First-principles data

the RPA on formation and cohesion (on r2SCAN's orbitals) run on Sc4SiS3 (I4/mmm) finished: atomisation energy per atom within the random phase approximation (RPA) = 5.30 eV/atom, RPA formation energy = -1.75 eV/atom
DFT (r2SCAN) run on pyrochlore yttrium ruthenate finished: computed band gap E_g = 0.13 eV
DFT (r2SCAN) run on SrZr(PO4)2 (P-1) finished: shear modulus μ = 47 GPa, E = 116 GPa
DFT (r2SCAN) run on MoGa4 (Im-3m) finished: volume per atom = 19.9 Å^3/atom
AFQMC on cohesion (with the RPA's size correction) run on ordered GaSb0.5P0.5 (I-42d) finished: E_coh (AFQMC) = 3.396 eV/atom, relative correlation contribution to the cohesive energy = 51 %
DFT (r2SCAN) run on Cr23C6-type Fe23B6 (Fm-3m), (111) facet finished: electron work function = 4.08 eV
DFT (r2SCAN) run on CeCuSi (P6_3/mmc) (remark: the magnetic order is undecided) finished: net magnetic moment μ = 0.35 μB per atom; vs experiment: net moment = 0.4 μB/atom (roughly, extrapolated to zero field, at 4.2 K, by high-field magnetisation, on a powder)
DFT (r2SCAN) run on MgZnTi2O6 (R3) finished: volume per atom = 10.3 Å^3/atom
hybrid DFT (HSE06) run on Ag2B2TeSe3 (C2) finished: computed smallest valence-to-conduction band separation at the same k-point = 2.18 eV, theoretical density = 6.19 g/cm^3, E_hull (compound itself excluded from the hull) = 114 meV/atom
DFT (r2SCAN) run on Sc3Ni2Zn3 (Cmcm), (130) facet, ISPIN = 1 finished: surface energy per unit area = 1.37 J/m^2
r2SCAN+rVV10 run on InSiTe3 (P-31m) finished: net magnetic moment μ = 0.00 μB per atom
DFT (r2SCAN) run on Co2RhS4 (Imma), (001) facet (remark: may be polar) finished: surface energy per unit area = 0.95 J/m^2